First-principles data

| Crystal | Space group | System | Functional | Remark | Result | experiment |
|---|---|---|---|---|---|---|
| CaCoF5 | C2/m, #12 | -3% biaxial strain in the (001) plane | TASK | - | maximum local spin moment 3.272 μB | - |
| ScPt5As | P4/mmm, #123 | - | revTPSS | doubtful: it includes the strain energy of another functional's geometry | enthalpy of formation -0.73 eV/atom | - |
| Tl2TeCl4I2 | I4/m, #87 | - | DFT-HSE06 | - | calculated minimum direct band gap 2.930 eV; harmonic average of the effective mass of holes over crystal directions 1.296 m_0 | - |
| ordered In0.5Ga0.5P | P3m1, #156 | -0.75% biaxial strain in the (0001) plane | PET-OMat-S (machine-learned potential) | - | volume 23.4 Å³/atom | - |
| Ti2Mn2Ni2GaAl | P-4m2, #115 | - | PET-OMat-S (machine-learned potential) | - | bulk modulus K 181 GPa | - |
| HfZrVSe6 | R3, #146 | - | MGGAC | - | DOS within ~0.2 eV of EF 0.566 states/eV per atom; electron spin polarization in an energy window around EF 79.93 %; maximum local spin moment 1.602 μB | - |
| Cd4SSe2Te | I-42m | - | DFT-r2SCAN | - | calculated minimum direct band gap 1.081 eV | - |
| Nb2V6SiGe3 | C2, #5 | on the lattice of Hf2V6SiGe3 | DFT-PBEsol | - | average nearest-neighbor distance 2.530 Å; mean Nb-site bond distance (CN = 15) 2.948 Å | - |
| Cd5Hg2Te7 | R3m, #160 | - | PET-OMat-S (machine-learned potential) | - | enthalpy of formation -0.37 eV/atom | - |
| SrCuSeF | P4/nmm, #129 | +1.5% biaxial strain in the (001) plane, other dimensions held | DFT-PBEsol | - | me* 0.23 m_0 | - |
| ordered GaTe0.5Se0.5 | P-6m2, #187 | - | HSEsol | - | calculated energy band gap 0.88 eV | GaTe0.5Se0.5 (alloy, monoclinic, C2/m): band gap = 1.8 eV (nanostructure, photoluminescence) |
| rock salt CdS | Fm-3m, #225 | -1.5% biaxial strain in the (110) plane | SevenNet-l3i5+D3(BJ) (machine-learned potential) | - | E_strain 3.492 meV/atom; mean in-plane stress (negative in compression) -1.882 GPa | - |
| Mg2PbO4 | C2/m, #12 | - | DFT-r2SCAN | - | me* 0.28 m_0 | - |
| MgSc2Fe | P4/mmm, #123 | -1% biaxial strain in the (001) plane | DFT-HSE06 | - | lowest optical phonon frequency at Γ (imaginary shown as negative) 163.8 cm-1 | - |
| Ni3InSnS2 | R-3m | - | DFT-r2SCAN | - | DOS within ~0.2 eV of EF 0.444 states/eV per atom | - |
| zinc blende HgO | - | - | rev-vdW-DF2 | doubtful | volume 18.2 Å³/atom | HgO (Imm2): volume = 16.13 Å³/atom (diffraction) |
| RbNa2AgO2 | I4/mmm, #139 | - | DFT (LDA) | - | calculated minimum direct band gap 2.283 eV | - |
| Am2O2BrCl | P4mm | +1% biaxial strain in the (100) plane | DFT-HSE06 | - | maximum local spin moment 5.975 μB | - |
| Sc3O4At | P4/mmm, #123 | - | DFT-HSE06 | - | volume 15.6 Å³/atom | - |
| RhNi7 | Fm-3m, #225 | -0.8% biaxial strain in the (001) plane | DFT-PBEsol | - | E_strain 1.394 meV/atom; mean in-plane stress (negative in compression) -2.391 GPa | - |
| Mg2Hg4SSe5 | P3m1, #156 | - | DFT-r2SCAN | doubtful: the gap is so narrow that the bands may be crossed or inverted | calculated minimum direct band gap 0.079 eV | - |
| PdAuAg2Sn6 | P2 | +1.6% uniaxial strain along [100], other dimensions held | DFT-r2SCAN | - | average nearest-neighbor distance 2.783 Å; d_min(Sn–first shell) 2.732 Å; maximum distance from Sn to its first-shell neighbors 3.503 Å | - |
| MgIrSn2 | Cmcm, #63 | -3% uniaxial strain along [001] | PET-OMat-S (machine-learned potential) | - | E_strain 5.548 meV/atom; σ_uniaxial (tensile > 0) -2.767 GPa | - |
| TiMnPdCd | Pmmm, #47 | -1.5% biaxial strain in the (010) plane | DFT-PBEsol | doubtful | maximum distance from Ti to its first-shell neighbors 2.921 Å; out-of-plane strain normal to (010) 1.597 % | - |
| ZrTaN2 | Pmma, #51 | - | DFT-HSE06 | - | bulk modulus K 315 GPa | - |
| C5H5BrNO4Re | P-1, #2 | at 1 GPa | vdW-DF3-opt1 | - | volume 11.3 Å³/atom | C5H5BrNO4Re (P-1) at ambient pressure: volume = 12.58 Å³/atom (293 K, diffraction) |
| Nb2V3Mo | R-3m | -2% biaxial strain in the (0001) plane | mBEEF | - | E_strain 11.48 meV/atom; mean in-plane stress (negative in compression) -6.269 GPa | - |
| TiSnPtS6 | P3m1, #156 | on the lattice of ZrSnPtS6 | r2SCAN+rVV10 | - | average nearest-neighbor distance 2.482 Å; mean Ti-site bond distance (CN = 6) 2.475 Å | - |
| VMo2C2 | R-3m, #166 | - | AM05 | - | calculated energy band gap 0.00 eV | - |
| Y2Ru3Cu | R-3m, #166 | +1.2% biaxial strain in the (0001) plane | DFT-r2SCAN | - | calculated energy band gap 0.00 eV | - |
| 3R-Ta2CS2 | - | +3% biaxial strain in the (0001) plane | HSE06+D3(BJ) | - | volume 15.6 Å³/atom | - |
| VTaCS2 | P3m1, #156 | - | r2SCAN+D3(BJ) | - | ρ_calc 6.972 g/cm^3; average nearest-neighbor distance 2.252 Å; unit-cell parameter a 3.172 Å; lattice constant c 8.422 Å; mean S-site bond distance (CN = 3) 2.419 Å | - |